Simulation summary

According to SCAN, Ni₂B (P6₃/mmc, No. 194) has an average DOS within approximately ±0.2 eV of the Fermi level of 0.595 states/eV per atom.

According to DFT-HSE06, TiRuAl2 (P-6m2) has an average DOS within approximately ±0.2 eV of the Fermi level of 0.357 states/eV per atom and an average band velocity magnitude at EF of 5.024 10⁵ m/s.

At the WC level, OsRuFe₂P₈ (C2/m, No. 12) shows a calculated Eg of 0.3 eV.

According to MACE-MPA-0 (machine-learned potential), ScTiP₂ (R3̄m, No. 166) (under 15 GPa pressure) has a frequency of the lowest Γ-point optical mode (negative values denote imaginary frequencies) of 228.4 1/cm.

According to DFT-r2SCAN, BaAuIn₂Ge (I4mm, No. 107) has a volume per atom of 26 Å3/atom.

According to DFT (LDA), Y₃Au₂Ga (P4/mmm, No. 123) (uniaxial strain ∥ [100]: -0.75%) has an average DOS within approximately ±0.2 eV of the Fermi level of 0.599 states/eV per atom, an energy relative to the unstrained structure of 0.305 meV/atom and an axial stress under uniaxial loading (tensile positive) of -0.622 GPa.

According to DFT-r2SCAN, VPt (Pm3̄m, No. 221) has a volume per atom of 15 Å3/atom. Experimentally, VPt (P4/mmm) has a volume of 14.08 Å³/atom (diffraction).

According to DFT-r2SCAN, Sr₂AlNbO₆ (P4/mmm, No. 123) has a formation enthalpy of -3.2 eV atom⁻¹.